{"compound": "cubic FrSrF3", "space_group": "Pm-3m, No. 221", "system": "neutral interstitial Kr atom, calculated in a cell of 35 atoms", "method": "DFT (PBEsol)", "computed max. energy gap near EF [eV]": 5.757, "computed E_gap (HOMO-LUMO) [eV]": 5.757}
{"compound": "orthorhombic In3Ga4AlAs8", "space_group": "Amm2, No. 38", "system": "neutral vacancy on the In sublattice (site 2 of 3), calculated in a cell of 32 atoms", "method": "hybrid DFT (HSE06)", "computed max. energy gap near EF [eV]": 0.700, "computed E_gap (HOMO-LUMO) [eV]": 0.000}
{"compound": "davemaoite (CaSiO3)", "space_group": "Pm-3m, No. 221", "system": "Au substitutional on Ca, substitution level 1/8", "method": "DFT (PBEsol)", "remark": "doubtful: the moment doesn't fit the electron count, so bands are partly filled on this k-mesh", "computed max. energy gap near EF [eV]": 3.165, "computed E_gap (HOMO-LUMO) [eV]": 0.000}
{"compound": "AsOF", "space_group": "Pna21", "system": "Si substituting for As, 1 in 8", "method": "GW (G0W0 from r2SCAN)", "computed max. energy gap near EF [eV]": 4.584, "computed E_gap (HOMO-LUMO) [eV]": 4.584}
{"compound": "Bi4Si3O12", "space_group": "I-43d", "system": "Zr substituting for Bi, 1 in 8", "method": "optPBE-vdW", "computed max. energy gap near EF [eV]": 3.433, "computed E_gap (HOMO-LUMO) [eV]": 0.376, "experiment": "undoped Bi4Si3O12 (I-43d): optical gap = 4.35 eV (single crystal, transmission cut-off wavelength)"}
{"compound": "tetragonal Cs2PtCl4", "space_group": "P4/mmm, No. 123", "system": "Cu substitutional on Pt, substitution level 1/4", "method": "DD-RSH-CAM", "computed max. energy gap near EF [eV]": 6.649, "computed E_gap (HOMO-LUMO) [eV]": 6.649, "net spin magnetic moment per cell [Bohr magnetons]": 1, "largest local magnetic moment (spin contribution) [Bohr magnetons]": 0.855}
{"compound": "tetragonal Cs2SnBr4I2", "space_group": "I4/mmm, No. 139", "system": "neutral vacancy on the Br sublattice, calculated in a cell of 36 atoms", "method": "DFT (r2SCAN)", "computed max. energy gap near EF [eV]": 1.820, "computed E_gap (HOMO-LUMO) [eV]": 0.000, "experiment": "Cs2SnBr4I2 (alloy, Fm-3m): band gap = 1.63 eV (film, from diffuse reflectance spectra)"}
{"compound": "triclinic CsP2H3O6", "space_group": "P-1, No. 2", "method": "hybrid DFT (HSE06)", "computed max. energy gap near EF [eV]": 7.087, "computed E_gap (HOMO-LUMO) [eV]": 7.087}
{"compound": "rhombohedral Na2AgTlF6", "space_group": "R3, No. 146", "system": "Pb substitutional on Tl, substitution level 1/4", "method": "mBEEF", "computed max. energy gap near EF [eV]": 1.919, "computed E_gap (HOMO-LUMO) [eV]": 0.000}
{"compound": "monoclinic Sr2CaSnTe4", "space_group": "P2/m, No. 10", "system": "Pb substitutional on Sn, substitution level 1/4", "method": "M08-HX", "computed max. energy gap near EF [eV]": 4.222, "computed E_gap (HOMO-LUMO) [eV]": 4.222}
{"compound": "monoclinic InGa2P2Sb", "space_group": "Cm, No. 8", "method": "B3LYP", "computed max. energy gap near EF [eV]": 1.544, "computed E_gap (HOMO-LUMO) [eV]": 1.544}
{"compound": "hexagonal Cs2Ni3S4", "space_group": "P63/mmc, No. 194", "method": "hybrid DFT (HSE06)", "computed max. energy gap near EF [eV]": 2.411, "computed E_gap (HOMO-LUMO) [eV]": 2.411}
{"compound": "orthorhombic MgCd3Se2Te2", "space_group": "Amm2, No. 38", "system": "Bi substitutional on Se, substitution level 1/8", "method": "hybrid DFT (HSE06)", "computed max. energy gap near EF [eV]": 0.420, "computed E_gap (HOMO-LUMO) [eV]": 0.205, "net spin magnetic moment per cell [Bohr magnetons]": 1, "largest local magnetic moment (spin contribution) [Bohr magnetons]": 0.312}
{"compound": "Cd6S2Se3Te", "space_group": "P31m", "method": "DSH", "computed max. energy gap near EF [eV]": 2.238, "computed E_gap (HOMO-LUMO) [eV]": 2.238}
{"compound": "beta-CuCNS", "space_group": "P63mc, No. 186", "system": "Br substitutional on N, substitution level 1/8", "method": "M05-2X", "computed max. energy gap near EF [eV]": 4.809, "computed E_gap (HOMO-LUMO) [eV]": 4.809, "experiment": "undoped CuCNS (P63mc): band gap = 3.6 eV"}
{"compound": "rhombohedral MgZn6O7", "space_group": "R3m, No. 160", "method": "hybrid DFT (HSE06)", "computed max. energy gap near EF [eV]": 2.609, "computed E_gap (HOMO-LUMO) [eV]": 2.609}
{"compound": "rhombohedral InGaZnO4", "space_group": "R3m, No. 160", "system": "Mg substitutional on In, substitution level 1/4", "method": "hybrid DFT (HSE06)", "computed max. energy gap near EF [eV]": 2.970, "computed E_gap (HOMO-LUMO) [eV]": 0.000, "net spin magnetic moment per cell [Bohr magnetons]": 1, "largest local magnetic moment (spin contribution) [Bohr magnetons]": 0.101, "experiment": "undoped InGaZnO4 (R-3m): band gap = 3.5 eV (single crystal)"}
{"compound": "monoclinic In3GaAl3N7", "space_group": "Cm, No. 8", "system": "Cd substitutional on In (site 1 of 3), substitution level 1/6", "method": "hybrid DFT (HSE06)", "computed max. energy gap near EF [eV]": 1.081, "computed E_gap (HOMO-LUMO) [eV]": 0.000}
{"compound": "chalcostibite CuSbS2", "system": "W substitutional on Cu, substitution level 1/8", "method": "r2SCANh", "remark": "doubtful: the k-points may have missed a band edge, or a crossing of bands", "computed max. energy gap near EF [eV]": 0.207, "computed E_gap (HOMO-LUMO) [eV]": 0.207, "experiment": "undoped CuSbS2 (Pnma): band gap = 1.5 eV (approximate)"}
{"compound": "cubic ZnTiF6", "space_group": "Fm-3m, No. 225", "method": "DD-r2SCANH", "computed max. energy gap near EF [eV]": 9.493, "computed E_gap (HOMO-LUMO) [eV]": 9.493}
{"compound": "tetragonal AuCl", "space_group": "I41/amd, No. 141", "system": "I substitutional on Cl, 25% I doping", "method": "hybrid DFT (HSE06)", "computed max. energy gap near EF [eV]": 3.362, "computed E_gap (HOMO-LUMO) [eV]": 3.362}
{"compound": "MgCd6Se3Te4", "space_group": "R3m", "system": "In substituting for Cd (site 5 of 6), 1 in 18", "method": "r2SCAN+D4", "remark": "doubtful: the moment doesn't fit the electron count, so bands are partly filled on this k-mesh", "computed max. energy gap near EF [eV]": 0.335, "computed E_gap (HOMO-LUMO) [eV]": 0.000}
{"compound": "MgZn3S4", "space_group": "P3m1", "method": "HLE16", "computed max. energy gap near EF [eV]": 3.784, "computed E_gap (HOMO-LUMO) [eV]": 3.784, "experiment": "Zn0.75Mg0.25S (alloy, P63mc): band gap = 3.95 eV (film, 300 K, optical transmission)"}
{"compound": "orthorhombic CsH2AsO4", "system": "S substitutional on O (site 1 of 2), substitution level 1/16", "method": "hybrid DFT (HSE06)", "computed max. energy gap near EF [eV]": 5.050, "computed E_gap (HOMO-LUMO) [eV]": 5.050}